Calculated properties

| Formula | Symmetry | System | experiment | Method | Remark | Result |
|---|---|---|---|---|---|---|
| PbCdSe2 | R-3m | at 1 GPa | - | MACE-MPA-0 (machine-learned potential) | - | cell volume per atom 26.1 A^3/atom |
| Pd3Au3Sb2 | R-3m | - | - | PBE | - | mass density 12.86 g/cm^3; average nearest-neighbor distance 2.783 angstrom; lattice constant a 4.617 angstrom; unit cell dimension c 24.20 angstrom; mean bond length between the Sb site and its 10 nearest neighbours 2.924 angstrom |
| CoPt2Ni | Pmmm | -3% biaxial strain in the (001) plane | - | AM05 | - | density of electronic states g(E) within roughly 0.2 eV on either side of the Fermi level 1.237 states/eV per atom; mean Fermi velocity ⟨vF⟩ 3.040 10⁵ m/s; spin polarization P close to the Fermi level -34.41 %; largest local magnetic moment (spin contribution) 1.768 μ_B |
| Pt2Pd2GeSi3 | Pm | -3.6% uniaxial strain along [100] | - | PBEsol | - | cell volume per atom 14.9 A^3/atom |
| Ga2Pt | P4/mmm | - | - | WC | - | density of electronic states g(E) within roughly 0.2 eV on either side of the Fermi level 0.511 states/eV per atom; mean Fermi velocity ⟨vF⟩ 6.978 10⁵ m/s |
| TiAl | P-6m2 | +3% biaxial strain in the (0001) plane, other dimensions held | - | PBE | - | density of electronic states g(E) within roughly 0.2 eV on either side of the Fermi level 1.386 states/eV per atom; mean Fermi velocity ⟨vF⟩ 2.783 10⁵ m/s; elastic strain energy 19.24 meV atom⁻¹; average in-plane stress (tensile positive) 6.043 GPa |
| Ge3Si3N8 | Imm2 | +2.25% uniaxial strain along [100], other dimensions held | - | PBE+D3(BJ) | - | calculated energy band gap 1.89 eV |
| MnGa4 | Im-3m | -2% uniaxial strain along [110] | - | PBE | - | mass density 6.327 g/cm^3; average nearest-neighbor distance 2.420 angstrom; smallest first-neighbour distance of gallium 2.404 angstrom; distance from gallium to the furthest atom in its first coordination sphere 2.442 angstrom; strain averaged over the two transverse directions 0.477 % |
| LaCuNCl | R3m | at 1.5 GPa | - | PBE | - | lattice constant a 3.974 angstrom; unit cell dimension c 20.09 angstrom; mass density 4.567 g/cm^3; average nearest-neighbor distance 2.042 angstrom; smallest first-neighbour distance of lanthanum 2.386 angstrom; distance from lanthanum to the furthest atom in its first coordination sphere 2.386 angstrom |
| IrCS4 | P21/c | +1.5% uniaxial strain along [100], other dimensions held | - | PBEsol | - | average nearest-neighbor distance 1.897 angstrom; smallest first-neighbour distance of carbon 1.575 angstrom; distance from carbon to the furthest atom in its first coordination sphere 1.575 angstrom |
| hexagonal YPdAl | P-62m | - | - | SevenNet-l3i5 (machine-learned potential) | - | cell volume per atom 20.2 A^3/atom |
| CuAu-I ordered InGaAs2 | P-4m2 | +3% uniaxial strain along [110], other dimensions held | - | AM05 | without LO-TO splitting | highest Γ-point phonon frequency 228 cm⁻¹ |
| löllingite-type RuAs2 | - | - | - | r2SCAN+rVV10 | - | isotropic shear modulus μ (Hill approximation) 121.3 GPa; E_Hill 293.4 GPa; Poisson's ratio (Hill) 0.210; longitudinal sound speed in the polycrystalline material 6.311 km s⁻¹; transverse wave speed cT in a polycrystalline solid 3.825 km s⁻¹ |
| Sr2FeNiO6 | P4/mmm | - | - | MACE-MPA-0 (machine-learned potential) | without LO-TO splitting | highest Γ-point phonon frequency 468 cm⁻¹ |
| Ba2SnTiO6 | Amm2 | +1.5% uniaxial strain along [001] | - | PBE | - | average electron effective mass 0.46 m₀ |
| epsilon-InSe | P-6m2 | - | - | PET-MAD-S 1.6+D3(BJ) (machine-learned potential) | - | cell volume per atom 29.3 A^3/atom |
| MgZn5O6 | P-3m1 | -3% uniaxial strain along [11-20] | - | PBE | - | average electron effective mass 0.20 m₀ |
| VSSe | - | nanosheet | - | WC | - | density of electronic states g(E) within roughly 0.2 eV on either side of the Fermi level 0.594 states/eV per atom; spin polarization P close to the Fermi level -2.55 %; largest local magnetic moment (spin contribution) 0.536 μ_B |
| α-quartz-type AlPO4 | - | - | - | PBE | doubtful | harmonic mean of the directional hole effective masses 3.906 m₀ |
| InGaNSb | R3m | +2.4% biaxial strain in the (10-10) plane | - | PBEsol | - | cell volume per atom 22.3 A^3/atom |
| CdZnO2 | P3m1 | - | - | r2SCAN | - | harmonic mean of the directional hole effective masses 0.291 m₀ |
| MgSn2ZnO4 | P4mm | - | - | LDA | doubtful: it includes the strain energy of another functional's geometry | formation enthalpy -1.52 eV atom⁻¹ |
| LiCrSSe | Cm | - | - | PBEsol | doubtful | harmonic mean of the directional hole effective masses 0.769 m₀ |
| Cu3S2Se | P3m1 | - | - | PBE | - | mass density 4.943 g/cm^3; average nearest-neighbor distance 2.279 angstrom; lattice constant a 3.712 angstrom; unit cell dimension c 18.79 angstrom; mean bond length between the Cu site and its 4 nearest neighbours 2.302 angstrom |
| beta-BeO | - | -1% biaxial strain in the (001) plane | unstrained BeO (P42/mnm): volume = 6.97 Å³/atom (diffraction) | PBE | - | cell volume per atom 7.2 A^3/atom |
| antifluorite Cu2Se | Fm-3m | - | density = 6.84 g/cm³ (cubic C1), a = 5.84 Å (fluorite type, cation positions deviate slightly from fluorite) | PBE | - | mass density 6.872 g/cm^3; average nearest-neighbor distance 2.529 angstrom; lattice constant a 5.840 angstrom; mean bond length between the Se site and its 8 nearest neighbours 2.529 angstrom |
| MoVSe4 | P-6m2 | on the lattice of MoVS4 | - | PBE | - | density of electronic states g(E) within roughly 0.2 eV on either side of the Fermi level 0.309 states/eV per atom; spin polarization P close to the Fermi level -18.02 %; largest local magnetic moment (spin contribution) 0.887 μ_B |
| purple plague (AuAl2) | Fm-3m | -0.75% uniaxial strain along [001] | unstrained AuAl2 (Fm-3m): volume = 18.00 Å³/atom (diffraction) | PET-OMat-S (machine-learned potential) | - | cell volume per atom 18.5 A^3/atom |
| Zn2SeTe | P3m1 | - | - | MACE-MPA-0 (machine-learned potential) | - | second-order elastic constant C44 18.31 GPa; Poisson's ratio (Hill) 0.306; longitudinal sound speed in the polycrystalline material 3.847 km s⁻¹; transverse wave speed cT in a polycrystalline solid 2.035 km s⁻¹; Debye temperature from elastic constants 226.5 K |
| Ti3Al | P63/mmc | +1.2% shear strain between [0001] and [1-100] | - | LDA | - | elastic strain energy 0.385 meV atom⁻¹; shearing stress 0.729 GPa |
| WMo6C7 | Cm | -2% biaxial strain in the (100) plane | - | PBE | - | calculated energy band gap 0.00 eV |
| cubic LaAlO3 | Pm-3m | -4.5% uniaxial strain along [111] | unstrained LaAlO3 (R-3c): band gap = 5.6 eV (single crystal, optical measurement) | PBE | - | calculated minimum direct energy gap 3.314 eV |